DFT results

A15 V3Si in Pm-3n was studied in r²SCAN, where its bulk modulus equals 206 GPa. Experimentally, V3Si (Pm-3n) has a bulk modulus of 176 GPa (300 K).
LuInCr2O8 in P-3m1 was studied in r²SCAN, where its bulk modulus equals 28 GPa.
TiTa2Mo6 in P-31m was studied in EAM (force field), where its bulk modulus equals 223 GPa.
Within MACE-MPA-0 (machine-learned potential), Ni2AgCuIn2 in P3m1 is found to have a bulk modulus of 111 GPa.
Within MACE-MPA-0 (machine-learned potential), TaNb<sub>2</sub>MoCo<sub>8</sub> in P3m1, #156 is found to have a bulk modulus of 216 GPa.
Within PBEsol, CsNa<sub>2</sub>Sb in R-3m, #166 is found to have a bulk modulus of 11 GPa.
Y<sub>2</sub>ZrCu<sub>6</sub> in P6/mmm, #191 was studied in PBEsol, where its bulk modulus equals 101 GPa.
CaZn2O3 in Immm was studied in HSEsol, where its bulk modulus equals 146 GPa.
Within LDA, VCrIr<sub>6</sub> in P4/mmm, #123 is found to have a bulk modulus of 371 GPa.
Within N12, K2ZrTaO6 in Fm-3m is found to have a bulk modulus of 168 GPa.
Within rVV10, C<sub>16</sub>H<sub>24</sub>I<sub>4</sub>CuN<sub>2</sub> in C2, #5 is found to have a bulk modulus of 11 GPa.
NiAu<sub>5</sub>In<sub>4</sub> in C2/m, #12 was studied in r²SCAN, where its bulk modulus equals 96 GPa.
TeBiCl in P3m1, #156 was studied in HSE06+D3, where its bulk modulus equals 17 GPa. As measured, TeBiCl (hexagonal layered low-pressure phase, P63mc) has a bulk modulus of 29 GPa (high-pressure powder XRD).
Within MACE-MPA-0 (machine-learned potential), Fe<sub>7</sub>GaAl<sub>4</sub> in P-3m1, #164 is found to have a bulk modulus of 148 GPa.
In4AlP4Sb in Imm2 was studied in PBEsol, where its bulk modulus equals 64 GPa.
Within PET-MAD-S 1.6 (machine-learned potential), Zr<sub>5</sub>As<sub>4</sub> in P6<sub>3</sub>/mcm, #193 is found to have a bulk modulus of 123 GPa.
Hg5S4Te in I-4 was studied in MACE-MPA-0 (machine-learned potential), where its bulk modulus equals 41 GPa.
Ca<sub>2</sub>TlGaN<sub>2</sub> in P4mm, #99 was studied in SevenNet-0 (machine-learned potential), where its bulk modulus equals 54 GPa.
CaSb<sub>4</sub> in P2<sub>1</sub>/c, #14 was studied in r²SCAN, where its bulk modulus equals 30 GPa.
Within CHGNet 0.3.0 (machine-learned potential), Tl<sub>2</sub>FeFCl<sub>3</sub> in Immm, #71 (remark: not the ground state) is found to have a bulk modulus of 15 GPa.
Rb2TlGaCl6 in P4/mmm was studied in PET-OMat-S (machine-learned potential), where its bulk modulus equals 21 GPa.
Within PET-MAD-S 1.6 (machine-learned potential), Ti<sub>8</sub>Pb in I4/mmm, #139 is found to have a bulk modulus of 97 GPa.
Within r²SCAN, CaAgAs in P-62m, #189 is found to have a bulk modulus of 67 GPa.
Within r²SCAN, Sr2ZrTaO6 in Fm-3m is found to have a bulk modulus of 181 GPa.
LaMnRuP2 in F222 was studied in SevenNet-l3i5 (machine-learned potential), where its bulk modulus equals 88 GPa.
Within PBEsol, In<sub>4</sub>Al<sub>2</sub>NAs<sub>5</sub> in P3m1, #156 is found to have a bulk modulus of 66 GPa.
Within r²SCAN, Cu<sub>2</sub>AlInO<sub>4</sub> in R-3m, #166 (lattice fixed to that of Cu<sub>2</sub>InGaO<sub>4</sub>) is found to have a bulk modulus of 134 GPa.
Within MACE-MPA-0 (machine-learned potential), Y<sub>3</sub>ScGa<sub>4</sub>O<sub>12</sub> in Pm, #6 (lattice fixed to that of Y<sub>3</sub>ScAl<sub>4</sub>O<sub>12</sub>) is found to have a bulk modulus of 261 GPa.
NbOF<sub>2</sub> in P4/mmm, #123 was studied in PBEsol, where its bulk modulus equals 144 GPa.
Ru<sub>2</sub>Co<sub>5</sub>Ni<sub>3</sub> in P3m1, #156 was studied in PET-OMat-S (machine-learned potential), where its bulk modulus equals 200 GPa.
Within EAM (force field), Fe<sub>3</sub>Pd in Immm, #71 is found to have a bulk modulus of 182 GPa.
Pt<sub>2</sub>Ni<sub>3</sub>In<sub>4</sub> in P3m1, #156 was studied in PBEsol, where its bulk modulus equals 128 GPa.